Compound  Space group  System  Theory  Remark  Result  experiment
orthorhombic ordered Hf₀.₅Ti₀.₅S₂  Cmmm, orthorhombic  substitutional vanadium on the Hf site, 1 in 4  HSE06  -  net μ_spin per cell 1 μ_B; largest single-site spin moment (m_max) 1.203 μ_B  -
ThCr2Si2-type LaPd₂As₂  -  (100) face, 6.4 Å film  LDA  -  work function 4.13 eV  -
In2GaAl2Sb5  Cm  Hg substituting for In (site 1 of 2), 25% Hg  r²SCAN  -  unit-cell edge length a 14.83 Å; length of lattice vector b 4.396 Å; c-axis lattice parameter 10.99 Å; mean distance between the dopant and its 4 nearest neighbours 2.798 Å; volume change per atom -0.578 %  -
trigonal HfSSe  P3m1, trigonal  isolated sheet, 2 layers  LDA  doubtful  CBM depth below vacuum 5.59 eV  -
orthorhombic AgCu₅Sn₂  Amm2, orthorhombic  substitutional Au on the Cu site (AuCu) (site 1 of 3), 10% Au  RPBE  -  density of electronic states g(E) within roughly 0.4 eV on either side of the Fermi level 0.267 states/eV per atom  -
orthorhombic ordered Ba₀.₂Sr₀.₈O  Immm, orthorhombic  neutral O monovacancy (VO) (site 3 of 3), 30-atom cell  HSEsol  -  calculated widest band gap in the vicinity of the Fermi level 2.934 eV; calculated electronic gap between occupied and empty levels 0.435 eV; net μ_spin per cell 0.014 μ_B; largest single-site spin moment (m_max) 0.000 μ_B  -
orthorhombic vanadium-gallium (V₃Ga)  Cmmm, orthorhombic  (010) face, 8.3 Å film  RPBE+SOC  -  work function 4.35 eV  -
orthorhombic In₆PAs₅  C222, orthorhombic  neutral As monovacancy (VAs) (site 3 of 3), 24-atom cell  LDA  -  calculated electronic gap between occupied and empty levels 0.000 eV  -
tetragonal ordered Mg₀.₅Zn₀.₅O  P4/mmm, tetragonal  (110) face, 6.4 Å film  HSE06@PBE  -  CBM depth below vacuum 2.93 eV  -
tetragonal magnesium antimonate (MgSb₂O₆)  P4₂/mnm, tetragonal  -  HSE06@PBE  -  calculated widest band gap in the vicinity of the Fermi level 3.200 eV; calculated electronic gap between occupied and empty levels 3.200 eV  optical gap = 4.05 eV (the middle of three measurements from 3.86 to 4.3 eV, at an unstated temperature)
Sb2SSeTe  R3m  neutral Te-on-S antisite, 35-atom cell, from the pure elements  PBE+D3(BJ)  -  E_form 0.83 eV  -
ordered GaTe₀.₅S₀.₅  -  isolated sheet  HSE06@PBE  -  calculated bandgap 1.52 eV  -